Simulation summary

Q: What does PBEsol+DMFT give for HfZrIrCo (F-43m, no. 216) (remark: not the ground state)?
A: The largest persistent d-electron local moment in the paramagnet is 0.816 μB, the largest unscreened (instantaneous) d-shell local moment is 1.553 μB and the quasiparticle mass renormalisation is 1.911.

Task: estimate the optPBE-vdW result for Ag$_3$Cd (Pm-3m, no. 221) (using the Ag$_3$In cell parameters).
Answer: Voigt-Reuss-Hill Poisson ratio ν$_{VRH}$ 0.362, longitudinal sound speed in the polycrystalline material 3.202 km/s, transverse acoustic velocity v$_T$ in polycrystalline form 1.490 km/s and θ$_D$ from the mean sound velocity 186.2 K

Task: estimate the HSE06 result for C40 chromium disilicide (under biaxial strain of -0.75% in the (0001) plane).
Answer: calculated energy band gap 1.42 eV
As measured, unstrained CrSi2 (hexagonal C40, P6222) has a band gap of 0.4 eV (quoted from earlier experiments).

Q: What does vdW-DF give for Y2C3N6 (C2/m) (remark: doubtful)?
A: The hole effective mass (harmonic mean over directions) is 1.562 m_e.

Task: estimate the PBEsol result for TiRh$_2$Al$_5$ (Cm, no. 8).
Answer: calculated energy band gap 0.00 eV

Task: estimate the PBEsol result for Cs$_2$TeCl$_4$Br$_2$ (I4/mmm, no. 139).
Answer: static relative permittivity 8.0

Q: What does r2SCAN give for chalcopyrite zinc silicon diphosphide (under biaxial strain of +0.8% in the (001) plane)?
A: The atomic volume is 19.1 Å³ per atom.

Q: What does LDA give for Ir2Cu4Al (C2/m) (remark: doubtful: it includes the strain energy of another functional's geometry)?
A: The formation energy is -0.16 eV per atom.

Task: estimate the optPBE-vdW result for C10H10Cl2HgN6O2 (P-1) (at 0.5 GPa).
Answer: calculated energy band gap 2.31 eV

Q: What does PBEsol give for Ti$_3$GeO (Cmcm, no. 63)?
A: The DOS near E$_F$ (about ±0.2 eV) is 0.569 states/eV per atom.

Task: estimate the RS-DDH result for Ga$_2$Zn$_2$O$_5$ (P-3m1, no. 164).
Answer: calculated energy band gap 3.83 eV

Task: estimate the r2SCANh result for strontium aluminum niobate (Fm-3m, no. 225).
Answer: calculated direct gap E$_g$,dir 4.339 eV

Q: What does vdW-DF3-opt2 give for ZrTiSe4 (P2/m) (-2% uniaxial strain along [010])?
A: The atomic volume is 22.9 Å³ per atom.
When unstrained ZrTiSe4 (P2/m) is measured, the volume is 23.13 Å³/atom (diffraction).

Task: estimate the PBEsol+SOC result for rutile VO2 (P42/mnm).
Answer: magnetization M 0.33 μ_B/atom

Q: What does PET-OMat-S (machine-learned potential) give for Ti$_3$Pd$_4$ (I4/mmm, no. 139)?
A: The wavenumber of the lowest-lying optical phonon at the Brillouin zone centre (negative if imaginary) is 78.27 cm-1.

Task: estimate the r2SCAN result for Rh2RuAl4 (R3m) (-1% biaxial strain in the (0001) plane).
Answer: atomic volume 14.2 Å³ per atom

Q: What does HISS give for SrAg$_2$Te$_2$ (P-3m1, no. 164)?
A: The electron effective mass m* is 0.15 m_e.

Q: What does SCAN+rVV10 give for oxygen (P4$_2$/mnm, no. 136)?
A: The atomic volume is 15.8 Å³ per atom.

Task: estimate the r2SCAN result for Na$_4$HgP$_2$ (R-3m, no. 166).
Answer: atomic volume 25.9 Å³ per atom
Measurements on it find a volume of 26.32 Å³/atom (diffraction).

Q: What does PBEsol give for Ba$_2$SrMgS$_4$ (P2/m, no. 10)?
A: The transverse acoustic velocity v$_T$ in polycrystalline form is 2.601 km/s and the θ$_D$ from the mean sound velocity is 288.7 K.

Task: estimate the HSE06 result for B$_4$SbAsP$_2$ (Pm, no. 6) (+1.5% shear deformation between [010] and [001]).
Answer: calculated energy band gap 0.93 eV

Q: What does vdW-DF3-opt1 give for vacancy-ordered double perovskite caesium hexachloroplatinate (-0.8% [110] uniaxial strain) (remark: doubtful)?
A: The electron effective mass m* is 0.71 m_e.

Q: What does PBEsol give for Sc$_6$GaSi (P-6m2, no. 187)?
A: The formation energy is -0.40 eV per atom.

Q: What does HSE06 give for Ti$_2$CrN (P6$_3$/mmc, no. 194) (remark: doubtful: it includes the strain energy of another functional's geometry)?
A: The formation energy is -0.82 eV per atom.